DFT results

Calculations on Rb2TlAs (Amm2) with DFT-r2SCAN (remark: doubtful) yield a me* of 0.88 m₀.
With HSE06+D3, we obtain for beta-oxygen (+2% biaxial strain in the (0001) plane, other dimensions held) a me* of 2.72 m₀.
Calculations on C18H10Cl2O2S2 (P-1) (+0.75% uniaxial strain along [100]) with r2SCAN+D3(BJ) (remark: doubtful) yield a me* of 5.31 m₀.
With DFT (LDA), we obtain for NaCaIrH6 (P4/nmm) (+1.6% biaxial strain in the (001) plane) a me* of 0.53 m₀.
Calculations on CS2 (carbon disulphide) (P42/mnm) with MS2 yield a me* of 1.72 m₀.
With DFT-HSE06, we obtain for BeZn3Se4 (P-43m) (+1.5% uniaxial strain along [001]) a me* of 0.16 m₀.
With DFT-r2SCAN, we obtain for ScGa2InN4 (Pmm2) a me* of 0.24 m₀.
With DFT-HSE06, we obtain for 2H-zinc(II) sulfide (+2.4% shear strain between [1-100] and [11-20]) a me* of 0.20 m₀. Experimentally, unstrained ZnS (P63mc) has an electron mass of 0.28 m_e (experimental value quoted from Madelung's 1992 compilation).
With TM, we obtain for AuSb3O6 (P2/m) (remark: doubtful: the gap is so narrow that the bands may be inverted) a me* of 0.84 m₀.
Calculations on MgSn3O4 (P4mm) (at 2 GPa) with revTPSS yield a me* of 0.38 m₀.
Calculations on Cu2MgSiSSe3 (Cm) with DFT-PBEsol yield a me* of 0.14 m₀.
Calculations on Sn2HfSSe5 (P3m1) with r2SCAN+rVV10 yield a me* of 0.40 m₀.
With DFT-r2SCAN, we obtain for Cd2Zn5S5Se2 (R3m) a me* of 0.16 m₀.
With r2SCAN-L, we obtain for SrSnP2O8 (C2/m) a me* of 0.65 m₀.
Calculations on C3H6N10O3 (P1) (at 6 GPa) with r2SCAN+rVV10 (remark: doubtful) yield a me* of 4.52 m₀.
With DFT-PBEsol, we obtain for CsRbAg6Te4 (C2/m) (-1.6% uniaxial strain along [001]) a me* of 0.65 m₀.
Calculations on Mg2CdZnS4 (P3m1) (+2.4% biaxial strain in the (0001) plane) with TASK yield a me* of 0.32 m₀.
With DFT (LDA), we obtain for CdNi2Br6 (P-31m) (remark: doubtful) a me* of 1.60 m₀.
Calculations on C6H6F8O6 (C2/c) (at 3 GPa) with rVV10 yield a me* of 2.90 m₀.
Calculations on Ca3WO6 (tricalcium tungstate) (Fm-3m) (at 3 GPa) with DFT-r2SCAN (remark: doubtful) yield a me* of 0.88 m₀.
With vdW-DF-C09, we obtain for a two-dimensional structure of InSe (indium(II) selenide) (-0.8% uniaxial strain along a shortest lattice vector) a me* of 0.19 m₀.
Calculations on SnH7N3O3 (P21/c) with TM yield a me* of 4.32 m₀.
Calculations on Sn2BO3Br (P321) with vdW-DF3-opt2 yield a me* of 0.88 m₀.
Calculations on 2H-tin(IV) sulfide (+3.6% shear strain between [1-100] and [11-20]) with rev-vdW-DF2 yield a me* of 0.39 m₀.
With DFT-HSE06, we obtain for Cs2CdSbH (P21/m) a me* of 0.37 m₀.
Calculations on MnGe4Se5 (I4) with N12 (remark: not the ground state; doubtful) yield a me* of 1.13 m₀.
With mTASK, we obtain for CuC2N3 (copper(I) dicyanamide) (Cmcm) a me* of 0.39 m₀.
Calculations on SnBrI (Pnma) with r2SCAN+rVV10 yield a me* of 0.44 m₀.
With BLYP, we obtain for SnHg3S4 (P-43m) a me* of 0.32 m₀.
With DFT (LDA), we obtain for KSbBr4 (C2/m) (remark: doubtful) a me* of 0.67 m₀.
With HSE06+D3(BJ), we obtain for BiAs7Se12 (Pm) a me* of 0.30 m₀.
With r2SCAN+rVV10, we obtain for CdI2-type ytterbium diiodide (P-3m1) a me* of 0.56 m₀.